Calculated properties

tetragonal BiSn$_4$Ga$_2$As (I-4, no. 82) by r²SCAN+SOC => volume 31.5 Å3/atom
MgSc2Hf (R-3m) by PBEsol => volume 22.7 Å3/atom
BaSr4Nb4O15 (P3m1) by MACE-MPA-0 (machine-learned potential) => volume 14.2 Å3/atom
La3Rh2In3 (P-62m) by r2SCAN => volume 25.7 Å3/atom
In2SiS2Se (P-1) by rVV10 => volume 27.0 Å3/atom
orthorhombic SnHgLa$_4$Mg$_2$ (Pmmm, no. 47) by HSE06 => volume 30.8 Å3/atom
Mg4ZnSTeSe3 (P1) by r2SCAN => volume 26.0 Å3/atom
monoclinic B$_5$As$_3$Sb$_2$ (C2, no. 5) by r2SCAN => volume 15.3 Å3/atom
Li5Cu (Amm2) by r2SCAN => volume 16.8 Å3/atom
LaAgO (P4/nmm) by r2SCAN => volume 21.3 Å3/atom
monoclinic CaSrSb$_2$O$_2$Se$_3$ (Cm, no. 8) by OFR2 => volume 22.4 Å3/atom
orthorhombic Ga$_3$NPSb (Imm2, no. 44) by PET-MAD-S 1.6 (machine-learned potential) => volume 19.3 Å3/atom
monoclinic GaAl$_3$Pd$_2$La$_2$Ge$_2$ (C2, no. 5) by SevenNet-0 (machine-learned potential) => volume 20.1 Å3/atom
La2Sb (I4/mmm) by WC => volume 32.0 Å3/atom [experiment: volume 32.32 Å³/atom (diffraction)]
tetragonal Ga$_3$Al$_3$AgSr (P4mm, no. 99) by rMS-RPBEl => volume 20.7 Å3/atom
trigonal Al$_2$Pt$_2$MgCa (P-3m1, no. 164) by MACE-MPA-0 (machine-learned potential) => volume 19.4 Å3/atom
tetragonal TaLaGe (P4/nmm, no. 129) by PBEsol => volume 22.5 Å3/atom
BeZn3S4 (P-43m) by HSE06 => volume 18.4 Å3/atom
triclinic Sn$_2$Hg$_3$RbCsS$_8$ (P1, no. 1) by MACE-MPA-0 (machine-learned potential) (remark: doubtful: it relaxed to a cell whose proportions differ from the given one's by over 8%) => volume 33.2 Å3/atom
monoclinic InRbP (C2/m, no. 12) by MACE-MPA-0 (machine-learned potential) => volume 30.3 Å3/atom
W3Ga (Pm-3n) by r2SCAN => volume 15.4 Å3/atom
monoclinic HfCu$_2$S$_3$ (P2$_1$/m, no. 11) by PBEsol => volume 18.3 Å3/atom
FePd4Ni7 (P2/m) by r2SCAN => volume 12.3 Å3/atom
orthorhombic AlZnNO (Pca2$_1$, no. 29) by PBEsol => volume 11.0 Å3/atom